Task: estimate the DFT-PBEsol result for Ti substituting for Pd in Pd [Fm-3m] (1 in 27).
Answer: density of states within about 0.4 eV of the Fermi level 1.419 states/eV per atom

Q: What does DFT-r2SCAN give for neutral Ir on the W site in WIr7 [Fm-3m] (32-atom host supercell)?
A: The density of states within about 0.4 eV of the Fermi level is 0.801 states/eV per atom.

Task: estimate the DFT-PBEsol result for neutral Al on the Mg site in Mg3Y3PtCuAl [P3] (27-atom host supercell).
Answer: density of states within about 0.4 eV of the Fermi level 0.657 states/eV per atom

Q: What does BEEF-vdW give for Y2CdGe2 [P4/mbm]?
A: The density of states within about 0.4 eV of the Fermi level is 0.324 states/eV per atom.

Task: estimate the DFT-r2SCAN result for Sn-site Pb (site 1 of 7) in Co2Sn13 [P-1] (site fraction 1/26).
Answer: density of states within about 0.4 eV of the Fermi level 0.397 states/eV per atom

Q: What does r2SCAN+rVV10 give for MoFe3Co [P1] (remark: doubtful)?
A: The density of states within about 0.4 eV of the Fermi level is 0.570 states/eV per atom, the spin polarisation near the Fermi level is -9.40 % and the largest spin moment on one atom is 2.729 μB.

Task: estimate the DFT-r2SCAN result for a neutral Nb-on-Se antisite in Nb4InTe4Se4 [F-43m] (52-atom cell) (remark: doubtful: the cells may differ in a second way, such as a distortion that only some of them made, so their differences needn't come from the stated change).
Answer: density of states within about 0.4 eV of the Fermi level 0.422 states/eV per atom

Q: What does DFT-PBEsol give for Sc2ZrGaN [P4/mmm]?
A: The density of states within about 0.4 eV of the Fermi level is 0.502 states/eV per atom.

Q: What does v2-sregTM give for Mg9In2Al [P4/mmm]?
A: The density of states within about 0.4 eV of the Fermi level is 0.405 states/eV per atom.

Q: What does BEEF-vdW give for Mg-site Li (next to 12 Mg) in Mg7Au [Fm-3m] (site fraction 1/56) (remark: doubtful)?
A: The density of states within about 0.4 eV of the Fermi level is 0.480 states/eV per atom.

Q: What does DFT-PBEsol give for a neutral C vacancy in Zr2AuC [P21/m] (32-atom cell)?
A: The density of states within about 0.4 eV of the Fermi level is 0.618 states/eV per atom.

Q: What does vdW-DF3-opt1 give for CaLaInSn [F-43m]?
A: The density of states within about 0.4 eV of the Fermi level is 0.702 states/eV per atom.

Task: estimate the BEEF-vdW result for neutral Ge on the Au site (next to 10 Au and 2 Ge) in Au8Ge [I4/mmm] (27-atom host supercell).
Answer: density of states within about 0.4 eV of the Fermi level 0.328 states/eV per atom

Q: What does TM give for neutral Mg on the Rh site in Mg2RhIn3 [Pmma] (24-atom host supercell)?
A: The density of states within about 0.4 eV of the Fermi level is 0.316 states/eV per atom.

Q: What does DFT-PBEsol give for Mo-site Na (site 1 of 2) in MoN (molybdenum mononitride) [P6_3/mmc] (2.78% Na-doped)?
A: The density of states within about 0.4 eV of the Fermi level is 0.407 states/eV per atom.

Task: estimate the rev-vdW-DF2 result for neutral B at an interstitial site in Ca2Ir3PdGe4 [P-4m2] (30-atom host supercell).
Answer: density of states within about 0.4 eV of the Fermi level 0.475 states/eV per atom

Q: What does DFT-PBEsol give for neutral Ni on the Mn site in MnFePd3Ni3 [P4mm] (32-atom host supercell)?
A: The density of states within about 0.4 eV of the Fermi level is 0.907 states/eV per atom, the spin polarisation near the Fermi level is -36.71 %, the net spin moment of the cell is 34.93 μB and the largest spin moment on one atom is 3.707 μB.

Task: estimate the DFT-HSE06 result for a neutral H interstitial in Ta5Pd [P4/mmm] (24-atom cell).
Answer: density of states within about 0.4 eV of the Fermi level 0.705 states/eV per atom

Q: What does DFT-PBEsol give for Ge-site Al (site 1 of 2) in Mn3Fe3Ge2 [P-6m2] (site fraction 1/6)?
A: The density of states within about 0.4 eV of the Fermi level is 0.993 states/eV per atom, the spin polarisation near the Fermi level is 7.52 %, the net spin moment of the cell is 29.48 μB and the largest spin moment on one atom is 1.672 μB.

In the lab, EuPt2 (Fd-3m) shows an ordered moment of 7 μB (single crystal, for Eu, magnetization).
Task: estimate the DFT-HSE06 result for EuPt2 [Fd-3m].
Answer: density of states within about 0.4 eV of the Fermi level 0.481 states/eV per atom, spin polarisation near the Fermi level 19.96 % and largest spin moment on one atom 7.016 μB

Q: What does DFT-PBEsol give for Mg5Pd6Sn [P2/m]?
A: The density of states within about 0.4 eV of the Fermi level is 0.386 states/eV per atom.

Task: estimate the MS1 result for Hf substituting for Ca (site 2 of 3) in Sr3Ca5 [Cmmm] (1 in 20).
Answer: density of states within about 0.4 eV of the Fermi level 1.124 states/eV per atom

Task: estimate the BEEF-vdW result for MnNi3Zn2 [P4/mmm].
Answer: density of states within about 0.4 eV of the Fermi level 0.533 states/eV per atom, spin polarisation near the Fermi level -13.08 % and largest spin moment on one atom 3.460 μB

Q: What does DFT (LDA) give for Nb2GaN [P63/mmc]?
A: The density of states within about 0.4 eV of the Fermi level is 0.493 states/eV per atom.

Task: estimate the DFT-PBEsol result for Pt-site Co in PtNiAl3 [P3m1] (site fraction 1/6).
Answer: density of states within about 0.4 eV of the Fermi level 0.268 states/eV per atom

Q: What does MS-PBEl give for Ti-site Hf in TiV5 [C2/m] (site fraction 1/4)?
A: The density of states within about 0.4 eV of the Fermi level is 1.554 states/eV per atom.

Task: estimate the DFT-PBEsol result for neutral Al on the Fe site in FeCo3Al2 [P4/mmm] (24-atom host supercell).
Answer: density of states within about 0.4 eV of the Fermi level 0.468 states/eV per atom, spin polarisation near the Fermi level 5.61 %, net spin moment of the cell 15.48 μB and largest spin moment on one atom 2.829 μB

Q: What does r2SCAN-L give for Mg-site Au (next to 4 Ag and 4 Mg) in Mg2LaAg [F-43m] (site fraction 1/16)?
A: The density of states within about 0.4 eV of the Fermi level is 0.608 states/eV per atom.

Task: estimate the rev-vdW-DF2 result for Se-site S (site 5 of 5) in NbW3Se5Te3 [P1] (site fraction 1/10).
Answer: density of states within about 0.4 eV of the Fermi level 0.438 states/eV per atom

Q: What does r2SCAN+D3(BJ) give for a neutral Ti vacancy defect (site 1 of 3) in TiCu2Al [P4mm] (48-atom host supercell)?
A: The density of states within about 0.4 eV of the Fermi level is 0.377 states/eV per atom.

Q: What does GAM give for Zr2TiSn [P4/mmm]?
A: The density of states within about 0.4 eV of the Fermi level is 1.362 states/eV per atom.

Q: What does DFT (LDA) give for Ta2N (tantalum heminitride) [P-31m]?
A: The density of states within about 0.4 eV of the Fermi level is 0.377 states/eV per atom.